compound, symmetry, theory, remark, E_form [eV atom⁻¹], lab value
K3Tl2InO6, C2/m, MACE-MPA-0 (machine-learned potential), -, -1.4, -
ordered Mg0.25Cd0.5Hg0.25S, No. 121, PET-OMat-S (machine-learned potential), -, -0.7, -
ordered Mg0.5Cd0.5Se0.25S0.75, No. 1, BLYP, -, -1.1, -
BP, No. 166, TM, -, -0.3, "BP (cubic, F-43m): formation enthalpy = -29 kcal/mol (295 K, from violet phosphorus)"
Sc3NiCu2, P4/mmm, r2SCAN+rVV10, -, -0.4, -
CaIn2O4, No. 227, HSE06 hybrid DFT, -, -2.1, -
Hf3STe3Se2, No. 1, r2SCAN+D3(BJ), -, -1.3, -
CdAlInO4, No. 74, mBEEF, -, -2.1, -
MgLaIrGe2, No. 119, PET-MAD-S 1.6 (machine-learned potential), -, -0.7, -
Ag2ZnGeSe2S2, C2, HSE06 hybrid DFT, -, -0.4, -
K2NiF4-type Rb2ZnF4, No. 139, HSE06 hybrid DFT, -, -2.7, -
NbMo7, No. 123, HSE06 hybrid DFT, -, -0.1, -
Sr4ZnCdP2As2, Pm, r2SCAN meta-GGA, -, -1.1, -
Zr2N, Pnnm, r2SCAN meta-GGA, -, -1.4, -
MgGeN2, No. 166, PET-OMAD-S (machine-learned potential), -, -0.5, -
Fr2Ag5AuS4, No. 12, DFT (PBEsol), -, -0.4, -
SrAlSi, No. 129, N12, -, -0.3, -
Ca3V2O8, C2/m, r2SCAN meta-GGA, -, -3.1, Ca3V2O8 (R3c): formation enthalpy = -3782.5 kJ/mol (298 K)
InAl5AsSb5, P3m1, DFT (PBEsol), -, -0.1, -
NbRuZn2, P4/mmm, HSE06 hybrid DFT, -, -0.1, -
ordered Si0.5Ge2.5N4, No. 9, DFT-LDA, doubtful: it includes the strain energy of another functional's geometry, -0.6, -
Y3Cu2PdIn3, P-62m, optB88-vdW, -, -0.6, -
NbPtAl2, No. 123, r2SCAN meta-GGA, -, -0.7, -
KN3, No. 166, DFT (PBEsol), -, -0.2, "KN3 (I4/mcm): formation enthalpy = -1.7 kJ/mol, or -0.004405 eV/atom (298 K, tabulated standard enthalpy of formation)"